Calculated properties

MnSe (Cmc2$_1$, orthorhombic), -1% uniaxial strain parallel to [010]; DFT (PBEsol); largest single-site spin moment (m$_{max}$) 3.913 μB; E$_{strain}$ 0.259 meV atom⁻¹; tension-positive uniaxial stress -0.264 GPa
TeMoO6, sheet, +4.5% biaxial strain in its plane; DFT (PBE); density of states within about 0.2 eV of the Fermi energy 0.318 states/eV per atom; E$_{strain}$ 21.12 meV atom⁻¹; average in-plane stress σ$_{2D}$ (+ tensile, − compressive) 3.096 N/m
YSc$_2$Al$_2$N$_5$ (R3m, rhombohedral), ε$_{biax}$ = +0.75% in the (10-10) plane; DFT (PBE) (remark: doubtful: the gap is so narrow that the bands may be inverted); harmonic mean of the directional hole effective masses 0.405 mₑ
La$_2$MnFeO$_6$ (P4/mmm, tetragonal), at 5 GPa; DFT (PBEsol); unit cell dimension a 3.780 Å; lattice parameter c 7.598 Å; crystallographic density D$_x$ 7.414 g/cc; avg. NN distance r$_{NN}$ 2.042 Å; Mn-site bond length averaged over the 6 nearest neighbours 1.888 Å
ordered Sc$_{0.5}$Ga$_{0.25}$Al$_{0.25}$N (P3m1, trigonal), ε$_{biax}$ = +1.6% in the (0001) plane, all other strains zero; DFT (PBEsol); calculated direct gap E$_g$,dir 2.435 eV
BSb (Fmm2); DFT-LDA; V/N 22.0 A^3/atom
Ag$_5$CuSn$_2$ (Pmm2, orthorhombic); WC; density of states within about 0.2 eV of the Fermi energy 0.271 states/eV per atom
MgPbO2 (P4mm); PBE0@PBE; calculated E$_g$ 3.56 eV
diopside (CaMgSi$_2$O$_6$); rigid-ion Morse (force field); V/N 11.3 A^3/atom; vs measured: volume = 10.98 Å³/atom (diffraction)
GeO2 (Fddd); DFT (PBEsol); calculated direct gap E$_g$,dir 3.311 eV; vs measured: GeO2 (rutile, P42/mnm): band gap = 4.68 eV (10 K, optical absorption)
ordered PdNiSi$_{0.5}$Ge$_{1.5}$ (Pm, monoclinic), +1.5% uniaxial strain parallel to [100]; AM05; density of states within about 0.2 eV of the Fermi energy 0.359 states/eV per atom
L12 Pt$_3$Zn (Pm-3m, cubic); r²SCAN+rVV10; V/N 14.7 A^3/atom; vs measured: volume = 14.75 Å³/atom (diffraction)